La3Pd2Zn2Si4 (lanthanum palladium zinc silicide) (#71) was studied in r²SCAN, where its states at the Fermi level per eV per atom of its element (La 5d) equals 0.67, its states at the Fermi level per eV per atom of its element (La 4f) equals 0.065, its states at the Fermi level per eV per atom of its element (Pd 4d) equals 0.17, its states at the Fermi level per eV per atom of its element (Zn 3d) equals 0.007 and its states at the Fermi level per eV per atom of its element (Si 3p) equals 0.33. Within r2SCAN+rVV10, NiC8H12S4 (P-1) is found to have an electron density of states mass of 3.0 m_e, an effective density of conduction states at 300 K of 1.3e+20 per cm³, a distance to the next conduction band of 1.35 eV, a hole mass of 0.78 m_e, a hole density of states mass of 0.97 m_e and an effective density of valence states at 300 K of 2.4e+19 per cm³. Within r2SCAN+rVV10, KHgTlSe (potassium mercury thallium selenide) (#216) is found to have an energy of formation of -0.60 eV per atom. Rb2AgInCl6 (rubidium silver indium chloride) (#148) was studied in r2SCAN+rVV10 shifted to the HSE06 gap, where its refractive index at long wavelengths equals 1.81, its electronic permittivity equals 3.29, its refractive index at 589 nm equals 1.86, its birefringence at long wavelengths equals 0.010, its birefringence at 589 nm equals 0.011 and its onset of direct absorption at 1 per μm equals 3.23 eV. KRhAs2O7 (#2) was studied in r²SCAN, where its electron mass (at 8° from b) equals 0.70 m_e, its electron mass (at 20° from the normal to the ab plane) equals 3.2 m_e and its electron mass (at 22° from a) equals 14 m_e. Within r²SCAN, HfTa2Si2 (P4/mbm) is found to have a volume of 16.2 Å³ per atom. Within r2SCAN+U, NaMgPuCl6 (sodium magnesium plutonium chloride) (#163) is found to have a nearest neighbours (Mg–Cl) of 2.52 Å, a nearest neighbours (Pu–Cl) of 2.74 Å and a nearest neighbours (Na–Cl) of 2.86 Å. Within r²SCAN, BaSbAsO6 (#149) is found to have a calculated least direct gap with spin-orbit coupling of 4.03 eV. Cu3CrTe2S2 (#35) was studied in r²SCAN, where its resistivity times mean free path along worst axis equals 76.5 ×10⁻¹⁶ Ω m². cubic CdO2 was studied in r²SCAN, where its electron density of states mass equals 9.4 m_e, its effective density of conduction states at 300 K equals 7.2e+20 per cm³, its distance to the next conduction band equals 1.11 eV, its hole mass equals 1.2 m_e, its hole density of states mass equals 2.6 m_e and its effective density of valence states at 300 K equals 1.1e+20 per cm³. Within r2SCAN+rVV10, C7H11ClCuN2O (#2) is found to have a volume of 9.2 Å³ per atom. Experimentally, it has a volume of 9.98 Å³/atom (293 K, diffraction). RbSr2SbCl8 (#10) was studied in r2SCAN+rVV10, where its energy of formation equals -2.13 eV per atom.